At the DFT-PBEsol level, Bi substituting for S (next to 4 Ag and 2 Y) in CaYAgS3 (C2/m) (1 in 18) shows a substitutional energy of 2.59 eV. According to DFT (LDA), a neutral Se vacancy (site 3 of 3) in Mo2SSe3 (P3m1) (24-atom cell, from the pure elements) (remark: doubtful: it includes the strain energy of another functional's geometry) has a formation energy E_f of 3.23 eV. According to DFT-PBEsol, Ga on the Zn site in CoPtZn₂ (Fm3̄m) (substituted fraction x = 1/16) has a unit cell dimension a of 5.881 angstrom, a ⟨d_NN⟩ (dopant site, 8-fold coordination) of 2.527 angstrom and a volume change per atom of 0.185 %. According to DFT-PBEsol, the (110) surface of Sc5Ag4Zn (P4/mmm) (9.5 Å film) has a work function Φ of 3.71 eV. According to DFT-PBEsol, Co₃IrNi₂ (112̄0) (P3m1) (thickness t = 3.8 Å) has a work function Φ of 4.74 eV. At the DFT-PBEsol level, a neutral Ba vacancy in Ba₂MgSr₈ (P4/mmm) (33-atom supercell) shows a density of states within about 0.4 eV of the Fermi energy of 1.506 states/eV per atom. At the DFT-r2SCAN level, iron phosphate (FePO₄) (C2) shows a largest local spin magnetic moment μ_spin of 4.088 μB. In the lab, FePO4 (Pnma) shows an ordered moment of 4.15 μB (for Fe, at 2 K, by neutron diffraction, on a powder). At the TM level, uranium antimonide (USb) (Fm3̄m) shows a net spin moment of 1.31 μB/atom. At the DFT-PBEsol level, SrTl (110) (Pm3̄m) (thickness t = 8.5 Å) shows a work function Φ of 3.28 eV. According to DFT-HSE06, a neutral Y vacancy in Y3PtAl3Si2 (P-62m) (27-atom cell) has a density of states within about 0.4 eV of the Fermi energy of 0.263 states/eV per atom. At the AM05 level, In₂Li₃ (R3̄m) shows a density of states within about 0.2 eV of the Fermi energy of 0.206 states/eV per atom. At the DFT-HSE06 level, the (100) surface of CdZnSe2 (Pmn21) (4.1 Å film) shows an electron affinity of 3.25 eV.